Calculated properties

Formula & Space group & Theory & C$_{33}$ [GPa] & C$_{44}$ [GPa] & C$_{66}$ [GPa] & lab value \\
\hline
rock-salt ytterbium monotelluride & - & optB86b-vdW & 118 & 19.6 & 19.6 & - \\
Cr3Si-type trimolybdenum silicide & - & HSE06+D3 & 590 & 142 & 142 & C44 = 130 GPa (single crystal, nanoindentation) \\
zircon-type lutetium orthophosphate & I4$_{1}$/amd & revPBE & 347 & 71.8 & 22.7 & C33 = 382 GPa (Brillouin scattering), C44 = 84.6 GPa (Brillouin scattering), C66 = 21.7 GPa (Brillouin scattering) \\
delafossite silver gallium oxide & R$\bar{3}$m & AM05 & 427 & 17.2 & 76.5 & - \\